Computed values

compound & symmetry & case & experimental value & method & remark & result \\
\hline
Ta4BeB3 & Amm2 & - & - & r2SCAN & - & G-modulus 216 GPa; Young's modulus 514 GPa \\
LiCN & Pnma, No. 62 & - & volume = 17.69 Å³/atom (diffraction) & r2SCAN & - & cell volume per atom 17.5 Å^3/atom \\
Cd$_{2}$Ni$_{2}$MgTb$_{2}$ & Cmmm, No. 65 & - & - & r2SCAN & - & cell volume per atom 20.6 Å^3/atom \\
OsPb$_{15}$K$_{8}$Cs$_{8}$Cl$_{48}$ & P1, No. 1 & - & - & r2SCAN & - & calculated density 3.98 g/cm3; energy relative to the most stable decomposition products 46 meV per atom; cohesive energy E$_{c}$ 3.26 eV atom⁻¹ \\
CaKBr$_{3}$ & Cmcm, No. 63 & - & - & HSE06 & - & theoretical minimum direct band gap 5.71 eV \\
FeMnSiO$_{4}$ & Pnma, No. 62 & - & - & r²SCAN+U & - & maximum magnetic moment on an individual atom 4.22 μ_B; saturation magnetization 0.00 T; E(lowest non-FM order) − E(FM) -18 meV per magnetic atom \\
Al$_{2}$Ni$_{5}$Fe & Pbam, No. 55 & pair: Al Fe & - & PET-OMATPES, in a cluster expansion on structures that the potential relaxed and DFT didn't & or higher & T for full site disorder (MLIP-based CE) 4000 K \\
Ta18MoGe11 & P1 & no spin & - & r2SCAN & - & calculated density 13.80 g/cm3; cohesive energy E$_{c}$ 6.66 eV atom⁻¹; density of states at the Fermi energy 0.45 per eV per atom \\
In(100) slab & I4/mmm, No. 139 & - & In (I4/mmm): work function = 4.12 eV & r2SCAN & - & work function 3.93 eV \\
Cu$_{3}$SbS$_{3}$ & P2$_{1}$2$_{1}$2$_{1}$, No. 19 & - & - & r2SCAN & - & net magnetization 0.00 μB/atom \\
Na2InAlS4 & I-4 & - & - & r²SCAN+rVV10 & - & calculated density 2.75 g/cm3; energy relative to the most stable decomposition products 36 meV per atom; cohesive energy E$_{c}$ 3.85 eV atom⁻¹ \\
Rb2MgSiTe4 & I-42m & - & - & HSE06 & - & theoretical minimum direct band gap 2.18 eV; theoretical band-gap energy (incl. SOC) 1.87 eV \\
In$_{2}$Au$_{2}$Sr & Pnma, No. 62 & - & volume = 24.10 Å³/atom (273 K, diffraction) & r²SCAN+rVV10 & - & cell volume per atom 24.3 Å^3/atom \\
SnHgAg$_{2}$S$_{4}$ & I-42m, No. 121 & - & - & HSE06+D3 & - & cell volume per atom 23.8 Å^3/atom \\
ErZn12 & I4/mmm & (111) surface & - & r2SCAN & - & surface energy γ 1.17 J/m2 \\
NbTlOBr$_{4}$ & C2, No. 5 & - & - & r²SCAN+rVV10 & - & net magnetization 0.00 μB/atom \\
MnMoO4 & P-1 & - & MnMoO4 (C2/m): density = 4.05 g/cm³ & r²SCAN+U & - & calculated density 4.15 g/cm3; energy relative to the most stable decomposition products 18 meV per atom \\
Sc6OsO12 & R-3 & - & - & r2SCAN & - & formation enthalpy -3.27 eV atom⁻¹ \\
Sn$_{3}$Sc$_{4}$ & I-43d, No. 220 & - & - & r²SCAN+rVV10 & - & cell volume per atom 23.6 Å^3/atom \\
Hf2Ni3Si & R-3m & (20-25) surface, no spin & - & r2SCAN & - & surface energy γ 2.21 J/m2 \\
AgInSnS4 & Imma & - & - & r2SCAN & - & bulk modulus B 71 GPa \\
ordered CdTe$_{0.5}$Se$_{0.5}$ & P-4m2, No. 115 & - & - & r2SCAN & - & cell volume per atom 31.9 Å^3/atom \\
GaRuMg$_{2}$ & P6$_{3}$/mmc, No. 194 & - & - & r2SCAN & - & formation enthalpy -0.21 eV atom⁻¹ \\
Ru$_{3}$Sr$_{2}$O$_{8}$(100) slab & C2/m, No. 12 & - & - & r2SCAN & - & IP 1.72 eV \\